Calculated properties

## TaMo2CrO6 (space group R3)
PBEsol+DMFT results
largest screened d-shell local moment in the paramagnetic phase: 2.582 Bohr magnetons
maximum equal-time d-shell moment: 2.832 Bohr magnetons

## orthorhombic Na₂PdS₂ (space group Cmc2₁)
SevenNet-l3i5 (machine-learned potential) results
lowest zone-centre optic mode frequency (negative when imaginary): 26.01 cm^-1

## Ga3AlNAs3 (space group Pm), +1% biaxial strain in the (001) plane, other dimensions held
B3LYP results
E(ε) − E(0): 2.512 meV/atom
⟨σ_∥⟩ (tension positive): 1.861 GPa

## ScCo2Sn (space group Fm-3m), +3% biaxial strain in the (001) plane
r2SCAN results
average volume per atom: 15 Å³ per atom
experimental value: unstrained ScCo2Sn (Fm-3m): volume 14.81 Å³/atom (diffraction)

## trigonal Zr₂S₂SeTe (space group P3m1), +0.5% biaxial strain in the (0001) plane
rVV10 results
density of states N(E) averaged over approximately E_F ± 0.2 eV: 0.276 states/eV per atom
E(ε) − E(0): 0.490 meV/atom
⟨σ_∥⟩ (tension positive): 0.522 GPa

## hexagonal LuTaN₂ (space group P6₃/mmc)
MACE-MPA-0 (machine-learned potential) results
Voigt–Reuss–Hill shear modulus: 199.1 GPa
aggregate Young's modulus Y (VRH): 494.7 GPa
elastic stiffness constant C11: 585.7 GPa
elastic stiffness constant C12: 213.4 GPa
elastic stiffness constant C13: 165.1 GPa
elastic stiffness constant C33: 622.6 GPa

## tetragonal TaNbRu₄Pt₂ (space group I4/mmm)
optB86b-vdW results
density of states N(E) averaged over approximately E_F ± 0.2 eV: 0.823 states/eV per atom

## tetragonal MoCo₈ (space group I4/mmm)
PBEsol results
magnetic moment per atom: 1.0 μB per atom

## trigonal Mg₂SeCl₂ (space group P3̄m1)
PET-OMAD-S+D3(BJ) (machine-learned potential) results
remark: without LO-TO splitting
highest optical phonon frequency at Γ: 366 cm^-1

## tetragonal CaAg₂As₂ (space group I4/mmm)
MACE-MPA-0 (machine-learned potential) results
formation energy from the elements: -0.4 eV atom⁻¹

## hexagonal Sc₂TiB₆ (space group P6/mmm)
r2SCAN results
elastic stiffness constant C33: 409.5 GPa
elastic stiffness constant C44: 212.2 GPa
VRH Poisson's ratio: 0.113
longitudinal sound velocity v_l (polycrystalline): 11.43 km s⁻¹
shear sound speed (polycrystalline): 7.549 km s⁻¹
Θ_D (elastic): 1160 K

## tetragonal MgAl₂Te₄ (space group I422)
WC results
density of states N(E) averaged over approximately E_F ± 0.2 eV: 0.083 states/eV per atom

## orthorhombic RbKScF₅ (space group Pmmm)
HISS+SOC results
theoretical minimum direct band gap: 9.551 eV

## tetragonal Be₂Hg₂ZnS₅ (space group I4̄m2), -2.4% uniaxial strain along [110]
r2SCAN results
⟨ε_⊥⟩: 0.858 %

## orthorhombic NbV₂CN₂ (space group Amm2), on the lattice of NbMo2CN2
r2SCAN results
average nearest-neighbor distance: 2.183 Å
average distance from the V site to its 6 nearest neighbors: 2.189 Å

## orthorhombic BaSrMg₄Au₂Ag₂ (space group Amm2)
LDA results
average volume per atom: 23 Å³ per atom

## MgTi2Cu3 (space group P4/mmm)
HSE06 results
density of states N(E) averaged over approximately E_F ± 0.2 eV: 0.468 states/eV per atom
DOS spin polarization near E_F: -3.98 %
maximum spin magnetic moment on a single atom: 0.817 Bohr magnetons

## cubic Ca₂PdRh (space group Fm3̄m)
r2SCAN results
mean free path l_e of conduction electrons at 300 K: 30.88 nm

## tetragonal BaSr₂InO (space group P4/mmm)
SOGGA results
density of states N(E) averaged over approximately E_F ± 0.2 eV: 0.795 states/eV per atom
Voigt–Reuss–Hill shear modulus: 23.86 GPa
aggregate Young's modulus Y (VRH): 59.74 GPa
elastic stiffness constant C11: 63.52 GPa
elastic stiffness constant C12: 39.70 GPa
elastic stiffness constant C13: 20.38 GPa

## cubic spinel trigermanium tetranitride, -2% uniaxial strain along [001]
HSE06 results
theoretical minimum direct band gap: 3.315 eV
E(ε) − E(0): 3.902 meV/atom
tension-positive uniaxial stress: -6.336 GPa

## rhombohedral CdHg₄Zn₃Se₈ (space group R3m)
HSE06 results
average volume per atom: 27 Å³ per atom

## monoclinic HfPbGe₂O₈ (space group C2/m)
PBEsol results
formation energy from the elements: -1.9 eV atom⁻¹

## tetragonal VAgZn₂ (space group P4/mmm)
AM05 results
density of states N(E) averaged over approximately E_F ± 0.2 eV: 0.575 states/eV per atom
average v_F: 4.131 10⁵ m/s

## triclinic Au₂P₂TeSe₃ (space group P1)
r2SCAN+D3(BJ) results
lowest zone-centre optic mode frequency (negative when imaginary): 52.14 cm^-1